First-principles data

Crystal; Symmetry; System; experiment; Theory; Result
MnFe2Se4; I-42m; -; -; r²SCAN; largest site-resolved magnetic moment 4.22 μ_B
CsCdSb; P-6m2; -; -; HSE06 with spin-orbit coupling; theoretical bandgap energy 0.52 eV
LuRuO4; P21/c; -; -; r²SCAN; theoretical E_g^dir 0.79 eV
Sr3IrN; Pnma; -; -; r²SCAN; "volumetric mass density 6.22 g cm⁻³; E_coh per atom 3.81 eV/atom; DOS(E_F) 0.035 per eV per atom"
Li4MgP2; R-3m; -; -; r²SCAN; E_f -0.77 eV/atom
MnSc2CrO7; C2/m; transition: Curie; -; r²SCAN+U fit to orders; "mean-field Curie temperature from energy mapping 198 K; θ_CW (fit to energies of magnetic configurations) 168 K; magnon bandwidth W from a fit to the energies of magnetic configurations 89 meV; spin-wave stiffness D from energy mapping 78 meV Å²"
CrI3; C2/m; -; CrI3 (P3121): formation enthalpy = -205 kJ/mol (298.15 K); r²SCAN+rVV10; E_f -0.64 eV/atom
BaNdMo2O6; P4/mmm; without spin polarization; -; GGA-PBE; "volumetric mass density 7.23 g cm⁻³; DOS(E_F) 0.50 per eV per atom"
CuZnAlCrSe4; C2; -; -; r²SCAN+rVV10; net magnetization 0.50 Bohr magnetons per atom
Ni3InH; Pm-3m; -; -; r²SCAN; E_f -0.14 eV/atom
HfPtAl; Pnma; -; -; r²SCAN; V/N 17.4 Å^3/atom
PbF4; P4/mbm; without spin polarization; PbF4 (I4/mmm): volume = 14.48 Å³/atom (diffraction); r²SCAN; V/N 24.2 Å^3/atom
Eu6N3Br2F; P-3m1; -; -; r²SCAN; K_0 62 GPa
LuSb3O8; C2; -; -; HSE; theoretical bandgap energy 3.96 eV
Ti4O5; I4/m; compare: mixture; -; GGA-PBE; "equilibrium volume V_0 (GGA-PBE) 10.19 Å^3/atom; PBE formation energy -2.697 eV/atom"
GeAs4Te7; P3m1; -; -; rev-vdW-DF2; net magnetization 0.00 Bohr magnetons per atom
NaU3O8; P-62m; -; -; r²SCAN+rVV10; "largest site-resolved magnetic moment 0.89 μ_B; volume magnetization μ_0M 0.00 T; lowest energy among non-FM spin configurations, referenced to FM -12 meV per magnetic atom"
Mn4As2Se; Cmcm; -; -; r²SCAN; theoretical bandgap energy 1.07 eV
CsRb2Br3; P-3m1; -; -; r²SCAN; theoretical E_g^dir 4.87 eV
NbFe4Al5; C2/m; -; -; r²SCAN; V/N 12.6 Å^3/atom
CsYHgSe3; Cmcm; -; band gap = 2.54 eV (single crystal, (001) face, single-crystal optical absorption); HSE; theoretical E_g^dir 2.34 eV
Ga(BH4)Cl2; P21/m; -; -; PBE+D3; theoretical bandgap energy 4.72 eV
NH4SnI3; R3m; -; -; r²SCAN; V/N 27.9 Å^3/atom
BaAg2SiO4; I222; -; -; r²SCAN; net magnetization 0.00 Bohr magnetons per atom
TiBe2H2; P6/mmm; -; -; GGA-PBE; V/N 7.2 Å^3/atom
LiAsO3; C2/c; -; -; HSE; theoretical E_g^dir 5.46 eV
NaAg2F4; I4/mmm; -; -; r²SCAN; "volumetric mass density 5.25 g cm⁻³; decomposition energy (negative if stable) 46 meV per atom; E_coh per atom 3.19 eV/atom; DOS(E_F) 0.34 per eV per atom"
CoO(OH); Pmn21; -; -; HSE; theoretical E_g^dir 3.66 eV
TiAl9; Cmmm; -; -; GGA-PBE; theoretical bandgap energy 0.00 eV
Ta2Ni9Zn; I4/mmm; -; -; r²SCAN; V/N 11.6 Å^3/atom
Rb2Mn2O3(SeO4)2; R3; -; -; r²SCAN+U; "volumetric mass density 3.69 g cm⁻³; decomposition energy (negative if stable) 187 meV per atom"
PHClF; P-1; -; -; r²SCAN+D4; E_f -1.04 eV/atom